DFT results

r²SCAN gives PbMn₂N₃ (Cmcm) a density of states within about 0.4 eV of the Fermi level of 0.551 states/eV per atom. SevenNet-l3i5 (machine-learned potential) predicts that LuAlH₄F₂ (I4/mmm) has an energy of formation of -1.39 eV/atom. MACE-MPA-0 (machine-learned potential) gives Re₃PtS₄Te₄ (R3m) a bulk modulus of 44 GPa. r²SCAN gives Ti₅NbCo₆ (Immm) a computed band gap of 0.00 eV. EV93 gives ZnAl₄As₄S (R3m) (remark: doubtful) a mean electron mass of 0.38 m_e. PET-OMAD-S (machine-learned potential) gives Ru4CuAl5 (P4/mmm) (-3% uniaxial strain along [100]) a volume of 13.0 Å³/atom. PBEsol predicts that FeSi-type chromium monogermanide (-3% biaxial (001) strain at constant perpendicular cell length) (remark: doubtful) has an energy relative to the unstrained cell of 35.21 meV/atom. MACE-MPA-0 (machine-learned potential) predicts that Mg₂TiHg (P4/mmm) has a volume of 19.7 Å³/atom. PET-MAD-S 1.6+D3(BJ) (machine-learned potential) gives C₈H₁₂P₄ (P-1) a volume of 12.1 Å³/atom. PBEsol+D3(BJ) predicts that CS14 (R-3m) has a volume of 22.3 Å³/atom. In experiments on it, the volume is 25.30 Å³/atom (diffraction). HISS predicts that Ni₅Sn (R32) (ferromagnetic configuration) has a net moment of 0.52 μB/atom. r²SCAN predicts that HfCoNi4 (F-43m) (remark: doubtful: it includes the strain energy of another functional's geometry) has an energy of formation of -0.31 eV/atom.